{"compound": "α-germanium monotelluride", "space_group": "R3m", "method": "DFT-LDA", "calculated E_g [eV]": 0.5, "expt.": "band gap 0.6 eV (distorted rock salt)"}
{"compound": "TiNbRu4Al2", "space_group": "R-3m", "system": "(10-10) surface plane, film 3.7 angstroms in thickness", "method": "GGA-PBE", "calculated E_g [eV]": 0.0}
{"compound": "GeSiO4", "space_group": "Cc", "system": "(010) surface, 4.4 Å film", "method": "HSE06@PBE", "calculated E_g [eV]": 6.1}
{"compound": "tetragonal SiS2", "space_group": "I-42d", "system": "(110) surface, 13.6 Å film", "method": "HSEsol", "calculated E_g [eV]": 3.4}
{"compound": "YScSi2O7", "space_group": "C2", "method": "PBE0", "calculated E_g [eV]": 7.6}
{"compound": "BeCl2", "space_group": "P-3m1", "system": "sheet, 1 layer", "method": "PBEsol+D3(BJ)", "calculated E_g [eV]": 5.8}
{"compound": "Ir2Cu", "space_group": "I4/mcm", "system": "(101) surface plane, film 3.5 angstroms in thickness", "method": "RPBE", "calculated E_g [eV]": 0.0}
{"compound": "ordered Sn0.5Si0.5O2", "space_group": "I-4", "method": "HSE06@PBE", "calculated E_g [eV]": 5.1}
{"compound": "SnGeO4", "space_group": "P-421m", "system": "(100) surface, 9.2 Å film", "method": "PBE0@PBE", "calculated E_g [eV]": 4.0}
{"compound": "Sr2HfSiO6", "space_group": "Fm-3m", "system": "(110) surface, 5.5 Å film", "method": "GGA-PBEsol", "calculated E_g [eV]": 1.6}
{"compound": "ScLuO3", "system": "(001) film, about 12 Å thick (on the ordered crystal's own axes)", "method": "rVV10", "calculated E_g [eV]": 3.7}
{"compound": "half-Heusler TiCoSb", "space_group": "F-43m", "system": "(110) surface, 6.2 Å film", "method": "GGA-PBE", "remark": "doubtful: the gap is so narrow that the bands may be crossed or inverted", "calculated E_g [eV]": 0.0}
{"compound": "Ti3Mo4", "space_group": "C2/m", "system": "(110) surface plane, film 4.2 angstroms in thickness", "method": "GGA-PBE", "calculated E_g [eV]": 0.0}
{"compound": "SiO2 (silicon dioxide)", "system": "(0001)-oriented film, thickness ~7 Å, Se replacing the outermost O atoms", "method": "GGA-PBE", "calculated E_g [eV]": 2.3}
{"compound": "R8 germanium", "space_group": "R-3", "system": "(11-20) surface plane, 12.5-Å-thick slab passivated with hydrogen", "method": "GGA-PBEsol", "calculated E_g [eV]": 0.3}
{"compound": "W3MoS4Se4", "space_group": "Pm", "method": "rev-vdW-DF2", "calculated E_g [eV]": 0.8}
{"compound": "Pd2InAs", "space_group": "Pmn21", "system": "(100) surface plane, film 7.1 angstroms in thickness", "method": "WC", "calculated E_g [eV]": 0.0}
{"compound": "In3PAsSb", "space_group": "P3m1", "system": "(11-20) surface plane, film 4.4 angstroms in thickness", "method": "GGA-PBEsol", "calculated E_g [eV]": 1.4}
{"compound": "ScZnAlO4", "space_group": "R3m", "method": "HSEsol", "calculated E_g [eV]": 5.0}
{"compound": "ordered In0.5Ga0.5Se", "space_group": "P-3m1", "system": "two-dimensional crystal, 3L", "method": "HSE06@PBE", "calculated E_g [eV]": 1.5}
{"compound": "Au (gold)", "system": "(110)-oriented film, thickness ~13 Å, Pt replacing the outermost Au atoms", "method": "r2SCAN meta-GGA", "calculated E_g [eV]": 0.0}
{"compound": "ordered Cd0.5Zn0.5Te", "space_group": "R3m", "system": "(11-20) surface plane, film 6.6 angstroms in thickness", "method": "GGA-PBEsol", "calculated E_g [eV]": 1.5}
{"compound": "PbZrO3 (PZO)", "space_group": "Amm2", "method": "GGA-PBEsol", "calculated E_g [eV]": 2.6}
{"compound": "Bi3SbS2Te4", "space_group": "Cm", "system": "(010) surface, 6.3 Å film", "method": "DFT-LDA", "calculated E_g [eV]": 0.6}